Simulation summary

GGA-PBE run on ZrGeSi (F222) finished: D(E) averaged from about 0.2 eV below to about 0.2 eV above EF = 0.334 states/eV per atom
GGA-PBEsol run on ordered Mg₀.₅Zn₀.₅O (Ima2), +0.75% [010] uniaxial strain finished: atomic volume = 11.9 Å³ per atom
GGA-PBE run on Yb3SnO (Pm-3m) finished: atomic volume = 22.1 Å³ per atom [measured: volume 22.63 Å³/atom (diffraction)]
r2SCAN+D3(BJ) run on SnZnO₂ (P2₁/m) finished: CBM effective mass = 0.38 m₀
r²SCAN run on ordered Ga₀.₅Al₀.₅N (P4/mmm), lattice parameters set to ScAlN₂ values finished: elastic stiffness c33 = 187.4 GPa, elastic stiffness c44 = 232.8 GPa
LDA run on ordered Ta₀.₅Nb₀.₅C (P-6m2) (remark: doubtful: it includes the strain energy of another functional's geometry) finished: E_form = -0.44 eV atom⁻¹
PET-OMat-S (machine-learned potential) run on Al₄CuNi (Cmmm) finished: atomic volume = 15.6 Å³ per atom
r²SCAN run on AgNi (R-3m), pressurized to 1.5 GPa finished: ⟨vF⟩ = 3.853 10⁵ m/s, largest on-site spin moment = 0.464 Bohr magnetons